## MgAu2SiSe4 (I-42m)
PET-OMAD-S (machine-learned potential) results
volume per atom: 24.3 Å^3/atom

## CdGeI4 (C2/m), pressurized to 2 GPa
r2SCAN+rVV10 results
volume per atom: 33.0 Å^3/atom

## CaFeNiSi2 (I-4m2)
DFT (r2SCAN) results
volume per atom: 15.0 Å^3/atom

## Sr3Al2Ge2 (Immm), biaxial ε∥ = -2.25%, (100) plane
PET-OMAD-S (machine-learned potential) results
volume per atom: 26.5 Å^3/atom

## SnSe (F-43m)
DFT-PBEsol results
volume per atom: 36.9 Å^3/atom
lab value: SnSe (Fm-3m): volume 27.27 Å³/atom (diffraction)

## IrRh3 (Pm-3m)
PET-OMat-S (machine-learned potential) results
volume per atom: 14.1 Å^3/atom

## Zr3O (P6322), pressurized to 20 GPa
DFT (r2SCAN) results
volume per atom: 16.0 Å^3/atom
lab value: Zr3O (R-3c) at ambient pressure: volume 17.83 Å³/atom (diffraction)

## C2P2O6Te2 (C2/c), pressurized to 6 GPa
rVV10 results
volume per atom: 13.0 Å^3/atom